With r²SCAN, we obtain for the orthorhombic Dy3Er3Pb2B2(013) surface [No. 38] a surface energy of 1.00 J/m².
Calculations on triclinic Zn6Mn5Ge3N14 [No. 1] with r²SCAN yield a shear modulus of 70 GPa and a Young's modulus of 185 GPa.
With r²SCAN, we obtain for the (101) surface of Cu3Si [Pmmn] a work function of 4.56 eV.
Calculations on TlAlSe3 [Cc] with r²SCAN yield an electronic permittivity by r2SCAN of 8.20.
With r2SCAN with the gap of HSE06, with independent particles, we obtain for orthorhombic Hf3CoIr2Bi3 [No. 44] a film's extinction coefficient k at 365 nm of 2.32 and a film's refractive index n at 365 nm of 4.35.
With r2SCANh, we obtain for Rb2BaSnTe4 [P21/c] a volume of 43.3 Å³ per atom.
Calculations on tetragonal digallium pentatelluride (Ga2Te5) [No. 126] with HSE06 yield a calculated least direct gap of 1.10 eV. Measurements on Ga2Te5 (I4/m) find a smallest direct gap of 1.36 eV (film, optical absorption corrected for scattering).
Calculations on the (10-1) surface of Mn4Co4GeSi3 [Pm] with r²SCAN yield a surface energy of 1.72 J/m².
With rev-vdW-DF2, we obtain for rhombohedral InC3Br [No. 166] a volume of 21.5 Å³ per atom.
With G0W0@r2SCAN, we obtain for B2 ScCu a lifetime of electrons at 2 eV by G0W0 of 3.6 fs, an inelastic mean free path of electrons at 2 eV by G0W0 of 1.3 nm, an inelastic mean free path of electrons at 5 eV by G0W0 of 0.3 nm, a lifetime of holes at 2 eV by G0W0 of 4.2 fs and an inelastic mean free path of holes at 2 eV by G0W0 of 1.9 nm.
With r²SCAN, we obtain for the (110) surface of Co2FeSi [Fm-3m] a work function of 4.87 eV.
Calculations on the (111) surface of C54 TiSi2 [Fddd] with r²SCAN yield a surface energy of 1.62 J/m².
With HSE06, we obtain for orthorhombic PtSnO4 [No. 65] a calculated least direct gap of 1.44 eV.
With HSE06, we obtain for SnGeSeS [P21/m] a calculated band gap of 1.28 eV.
Calculations on hexagonal Sr2AlRhO6 [No. 194] with r²SCAN yield a shear modulus of 57 GPa and a Young's modulus of 150 GPa.
With Boltzmann equation in r2SCAN+U, we obtain for orthorhombic Sr3Cu2O5 [No. 71] a share of the lattice thermal conductivity that is tunnelling between modes in r2SCAN+U at 300 K of 6 % and a mean width of the phonons, as a share of their frequency, in r2SCAN+U at 300 K of 2.3 %.
Calculations on monoclinic Cu2HgSnTe2Se2 [No. 5] with r2SCAN+rVV10 yield a magnetic moment of 0.00 μB per atom.
Calculations on monoclinic TlMoBr4 [No. 14] with r²SCAN yield a magnetic moment of 0.00 μB per atom.
With SCAN, we obtain for tetragonal AlSnNbO6 [No. 102] a calculated least direct gap of 2.20 eV.
With HSE06, we obtain for triclinic thallium antimony sulfide a calculated least direct gap of 2.09 eV and a calculated band gap with spin-orbit coupling of 2.00 eV. Experimentally, it has a smallest direct gap of 1.69 eV (300 K, reflectivity) and a band gap of 1.42 eV (thermal gap, conductivity vs temperature).
Calculations on trigonal Hg2W3MoSe8 [No. 164] (temperature: 600, carriers: electrons, doping: 19) with AMSET, without screening, in r2SCAN with spin-orbit coupling yield a Seebeck coefficient with 10¹⁹ electrons per cm³ at 600 K by AMSET of -463 μV/K.
Calculations on the (0001) surface of IrBO3 [R-3c] with r²SCAN (remark: may be polar) yield a surface energy of 1.79 J/m².
Calculations on triclinic Be2(BO3)(OH)·H2O [No. 1] with r2SCAN+rVV10 yield a shear modulus of 51 GPa and a Young's modulus of 126 GPa.
With r²SCAN, we obtain for trigonal NaHo2Te3 [No. 156] a shear modulus of 22 GPa and a Young's modulus of 56 GPa.
With vdW-DF3-opt2, we obtain for Na2Al2GeSb [P4mm] a volume of 23.9 Å³ per atom.
With r²SCAN, we obtain for cubic K2TaSbO6 [No. 195] an electronic permittivity by r2SCAN of 3.38.
With r²SCAN, we obtain for alpha-V3S a magnetic moment of 0.00 μB per atom.
With r²SCAN, we obtain for trigonal LaAlN2 [No. 152] an electronic permittivity by r2SCAN of 6.22.
Calculations on monoclinic Na2In2Mo9Se11 [No. 15] (temperature: 300) with Boltzmann equation in r2SCAN yield a mean width of the phonons, as a share of their frequency, in r2SCAN at 300 K of 3.4 % and a share of the lattice thermal conductivity that is tunnelling between modes in r2SCAN at 300 K of 37 %.
Calculations on cubic Cs2Zn2(SO4)3 [No. 198] with HSE06 yield a magnetic moment of 0.00 μB per atom.
Calculations on cubic Mg3Cu12Si4 [No. 220] with a learned potential, on a structure that the potential relaxed and DFT didn't yield a volume by a learned potential, on a structure that it relaxed and DFT didn't of 12.81 Å³ per atom, a formation energy by a learned potential, on a structure that it relaxed and DFT didn't of -0.050 eV per atom and an energy above rivals by a learned potential, on a structure that it relaxed and DFT didn't of 90 meV per atom.
With r²SCAN, we obtain for orthorhombic Sr3AgHBrF3 [No. 59] a formation energy of -2.65 eV per atom.